First-principles data

PET-OMat-S+D3(BJ) (machine-learned potential) run on CdSnO2 (P4mm), at 3 GPa finished: volume = 15.5 Å³/atom
PET-OMAD-S (machine-learned potential) run on Ba₃HfZr₂O₉ (No. 65), biaxially strained by -1.5% in the (001) plane finished: volume = 14.2 Å³/atom
DFT (PBEsol) run on InBi (indium bismuthide) (No. 71) finished: volume = 29.0 Å³/atom; vs lab value: InBi (P4/nmm): volume 29.88 Å³/atom (diffraction)
DFT (PBEsol) run on YNbO₄ (yttrium niobate) (No. 115) finished: volume = 11.3 Å³/atom; vs lab value: YNbO4 (C2/c): volume 12.36 Å³/atom (diffraction)
PET-OMAD-S+D3(BJ) (machine-learned potential) run on Li₂NbBiO₆ (No. 146) finished: volume = 11.2 Å³/atom
PET-MAD-S 1.6 (machine-learned potential) run on KSn3P3 (Pnma), -3.6% uniaxial strain along [010] finished: volume = 29.0 Å³/atom
WC run on ordered Hf₀.₅Ti₀.₅Ge (No. 59) finished: volume = 17.2 Å³/atom
PET-OMat-S (machine-learned potential) run on ordered Si₀.₅Ge₀.₅ (No. 25), biaxially strained by +2.4% in the (001) plane finished: volume = 22.6 Å³/atom
PW91 run on cinnabar-type mercuric telluride, under 4 GPa finished: volume = 26.8 Å³/atom; vs lab value: HgTe (F-43m) at ambient pressure: volume 33.85 Å³/atom (diffraction)
DFT (PBE) run on Y₅Si₃C (No. 193), +2.4% uniaxial deformation along [11̄00] finished: volume = 22.4 Å³/atom
SevenNet-l3i5 (machine-learned potential) run on Hg₂CdSeTe₂ (No. 119) finished: volume = 34.7 Å³/atom
DFT (PBE) run on In₂ScLaO₆ (No. 187) finished: volume = 15.3 Å³/atom
DFT (PBEsol) run on TaNb₅N₆ (No. 25), biaxially strained by +1% in the (100) plane finished: volume = 10.7 Å³/atom
DFT (PBEsol) run on Pb₂ZrTiO₆ (PZT 50/50) (No. 25), biaxially strained by -1% in the (001) plane finished: volume = 13.6 Å³/atom
DFT-LDA run on HfO₂ (hafnia) (No. 137), biaxially strained by -3.6% in the (100) plane finished: volume = 10.1 Å³/atom; vs lab value: unstrained HfO2 (P21/c): volume 11.53 Å³/atom (diffraction)
PET-OMat-S (machine-learned potential) run on MnFePd₃Ni₃ (No. 115), biaxially strained by -1.6% in the (100) plane finished: volume = 12.9 Å³/atom
DFT (r2SCAN) run on Ge (germanium) finished: volume = 22.9 Å³/atom; vs lab value: volume 22.64 Å³/atom (298 K, diffraction)
DFT-LDA run on Bi₃InN₄ (No. 221) finished: volume = 15.3 Å³/atom
DFT-LDA run on ordered GaSb₀.₂₅As₀.₇₅ (No. 156) finished: volume = 23.6 Å³/atom
DFT (PBE) run on LuYNi8B8 (P-4m2) finished: volume = 9.8 Å³/atom
MACE-MPA-0 (machine-learned potential) run on HfZrNb₂O₈ (No. 21) finished: volume = 13.9 Å³/atom
DFT (PBEsol) run on MnTe (manganese(II) telluride) (No. 63), biaxially strained by +1.5% in the (001) plane finished: volume = 21.6 Å³/atom; vs lab value: unstrained MnTe (P63/mmc): volume 25.25 Å³/atom (diffraction)
RPBE run on HfNbCl₆ (No. 225) finished: volume = 30.3 Å³/atom
vdW-DF-cx run on Ag₅CuSn₂ (No. 25), biaxially strained by -2% in the (010) plane finished: volume = 17.5 Å³/atom
DFT (PBEsol) run on SnAl₂ (No. 180) finished: volume = 20.1 Å³/atom
DFT-LDA run on CdCl2-type manganese chloride (remark: not the ground state) finished: volume = 20.6 Å³/atom
DFT (PBEsol) run on ScIn₂YN₄ (No. 156), biaxially strained by -3% in the (112̄0) plane finished: volume = 15.1 Å³/atom
r2SCAN+rVV10 run on ordered GeSe₀.₇₅Te₀.₂₅ (No. 6), biaxially strained by -2.4% in the (001) plane finished: volume = 24.1 Å³/atom
MACE-MPA-0 (machine-learned potential) run on ordered Mg₀.₅Zn₀.₅O (No. 31), -1.5% uniaxial deformation along [001] finished: volume = 12.2 Å³/atom
MACE-MPA-0 (machine-learned potential) run on B₅P₃As₂ (No. 160), biaxially strained by +2% in the (0001) plane finished: volume = 12.9 Å³/atom
MACE-MPA-0 (machine-learned potential) run on zinc blende Sn₀.₅Ge₀.₅, under 4 GPa finished: volume = 26.9 Å³/atom
MACE-MPA-0 (machine-learned potential) run on Sr₂HfPbO₆ (No. 38) finished: volume = 15.1 Å³/atom